First-principles data

Crystal	Space group	System	Functional	Remark	Result	expt.
titanium manganese telluride (TiMnTe4)	P-3m1	shear strain of +0.75% between the [11-20] and [0001] directions	HSE03	-	net magnetic moment μ 0.55 μ_B/atom	-
indium aluminum nitride (In3Al2N5)	R3m	-	r2SCAN+D3(BJ)-ATM	doubtful: it includes the strain energy of another functional's geometry	formation energy -0.61 eV atom⁻¹	-
hafnium titanium selenide (HfTiSe4)	P2/m	pressure: 1 GPa	r2SCAN+D3(BJ)+SOC	-	density of states within about 0.2 eV of the Fermi energy 0.143 states/eV per atom	-
W3MoS3Se5	P3m1	-	rVV10	without LO-TO splitting	highest optical phonon frequency at Γ 394 cm^-1	-
ZrTiSnSe6	P3m1	+1% uniaxial strain along [0001]	HSE06+D3	-	cell volume per atom 25.2 Å³ per atom	-
MgBeSi2P4	I-4	-	r²SCAN	-	formation energy -0.44 eV atom⁻¹	-
SnPb3F4Br4	Cm	uniaxially strained by +1.6% along [010]	rVV10	without LO-TO splitting	highest optical phonon frequency at Γ 324 cm^-1	-
Pb2Sn2Se2STe	Cm	(001) in-plane biaxial strain of +3%, no out-of-plane cell relaxation	HSE06	-	minimum first-shell distance around Pb 2.910 Å; longest Pb bond length in the first coordination shell 3.459 Å	-
Li2Sn2BrCl5	P1	-	HSEsol	without LO-TO splitting	highest optical phonon frequency at Γ 303 cm^-1	-
titanium iridium antimonide (Ti6IrSb)	Pm-3	-	LDA	-	formation energy -0.54 eV atom⁻¹	-
Y3FeSb	Pm-3m	-	PET-OMat-S (machine-learned potential)	-	Hill shear modulus 22.71 GPa; polycrystalline Young's modulus (Hill) 59.48 GPa; ν_VRH 0.309; longitudinal sound velocity vl (polycrystalline) 3.850 km s⁻¹; isotropic aggregate VS 2.022 km s⁻¹; θD from elastic constants 225.6 K	-
zinc lanthanum indium silicide (Zn2LaInSi)	I4mm	-	PBEsol	-	cell volume per atom 20.1 Å³ per atom	-
Ti4C3N	Pm-3m	-	SevenNet-l3i5 (machine-learned potential)	-	Hill shear modulus 166.8 GPa; polycrystalline Young's modulus (Hill) 408.8 GPa; C11 493.8 GPa; C12 125.1 GPa; C44 156.1 GPa; ν_VRH 0.225	-
intermetallic CaScRh2	P4/mmm	-	PBEsol	-	incompressibility 104 GPa	-
calcium zinc oxysulfide (CaZnOS)	P6_3mc	-	HSE06	-	a-axis lattice constant 3.755 Å; c 11.43 Å; mass density 3.652 g cm⁻³; average nearest-neighbour interatomic distance 2.113 Å	a = 3.757, c = 11.404 Å, density = 3.66 g/cm³ (hexagonal, calculated from lattice parameters)
KLiO	Cmce	-	DD-RSH-CAM	-	calculated Eg 6.21 eV	-
intermetallic V3Zn6AlGa2	C2/m	-	PET-OMat-S (machine-learned potential)	-	isotropic aggregate VS 3.124 km s⁻¹; θD from elastic constants 426.5 K	-
Ru2Ni4Al3Ge3	I4/mmm	-	r²SCAN	-	mass density 8.196 g cm⁻³; average nearest-neighbour interatomic distance 2.518 Å; a-axis lattice constant 4.184 Å; c 17.03 Å; mean interatomic distance between aluminum and its 14 nearest neighbouring atoms 2.696 Å; mean interatomic distance between germanium and its 14 nearest neighbouring atoms 2.695 Å	-
B4PSb3	R3m	-	r²SCAN	-	mass density 5.539 g cm⁻³; average nearest-neighbour interatomic distance 2.146 Å; a-axis lattice constant 3.599 Å; c 35.24 Å; ⟨d⟩ from the B site to its 4 NNs 2.204 Å	-
Sn4STe3	R-3m	uniaxially strained by -1% along [11-20]	PBEsol	-	strain-induced change in total energy 0.492 meV/atom; uniaxial normal stress (compression negative) -0.532 GPa	-
Mn2FePd	Pmm2	at 4 GPa	r2SCAN+rVV10	doubtful: the cells may be in different spin or electronic states, so their differences needn't come from the stated change	cell volume per atom 14.0 Å³ per atom	-
lutetium scandium indium sulfide (LuScIn4S8)	C2/m	-3% biaxial strain parallel to (010)	r²SCAN	-	density of states within about 0.4 eV of the Fermi energy 0.379 states/eV per atom; strain-induced change in total energy 9.601 meV/atom; average in-plane normal stress (+ tensile, − compressive) -1.899 GPa	-
ZrSn3SSe7	P3m1	-	optB88-vdW	-	formation energy -0.60 eV atom⁻¹	-
indium gallium arsenide (In3GaAs4)	P-4m2	+1.5% biaxial strain parallel to (110)	PBEsol	without LO-TO splitting	highest optical phonon frequency at Γ 238 cm^-1	-
Lu2Ni2GeSi	P-6m2	-	PBEsol	-	density of states within about 0.2 eV of the Fermi energy 0.546 states/eV per atom; Hill shear modulus 64.31 GPa; polycrystalline Young's modulus (Hill) 163.6 GPa; C11 248.4 GPa; C12 100.4 GPa; C13 86.62 GPa	-
intermetallic Ta2W2Ir	I4/mmm	-	HISS	-	density of states within about 0.2 eV of the Fermi energy 0.542 states/eV per atom	-
Ga3AlP2Sb2	R3m	-	PBEsol	-	Hill shear modulus 35.42 GPa; polycrystalline Young's modulus (Hill) 89.50 GPa; C11 112.3 GPa; C12 39.58 GPa; C13 32.94 GPa; C33 132.5 GPa	-
TiPtZnIn	F-43m	-	r²SCAN	-	min. optical phonon freq. at Γ (imag. as negative) 95.57 cm^-1	-
ZnAsS3	C2/m	+1% biaxial strain in the (001) plane	HSE06+D3	-	min. optical phonon freq. at Γ (imag. as negative) 51.78 cm^-1	-
AgCd	P4/mmm	-	r²SCAN	-	phonon contribution to the basal-plane electrical resistivity at 300 K 4.007 μΩ-cm; c-axis electron-phonon resistivity at 300 K 4.238 μΩ-cm; electron-phonon coupling constant λ 0.291; electron mean free path at 300 K 22.93 nm	AgCd (Pm-3m): resistivity = 6.6 μΩ cm (298 K)
gallium antimonide (GaSb)	-	pressure: 2 GPa	PBEsol	-	Hill shear modulus 32.68 GPa; polycrystalline Young's modulus (Hill) 83.27 GPa; C11 91.34 GPa; C12 46.36 GPa; C44 41.99 GPa	GaSb (F-43m) at ambient pressure: shear modulus = 34.2 GPa (isotropic average of measured elastic constants), C11 = 88.39 GPa (single crystal, 298 K); GaSb (cubic, F-43m) at ambient pressure: C12 = 40.23 GPa, C44 = 43.2 GPa; GaSb (sphalerite, F-43m) at ambient pressure: Young's modulus = 76 GPa
intermetallic Sc2NbZn	P4/mmm	-2.4% biaxial strain parallel to (100)	r²SCAN	-	density of states within about 0.2 eV of the Fermi energy 0.801 states/eV per atom; ⟨vF⟩ 3.360 10⁵ m/s; strain-induced change in total energy 12.86 meV/atom; average in-plane normal stress (+ tensile, − compressive) -4.374 GPa	-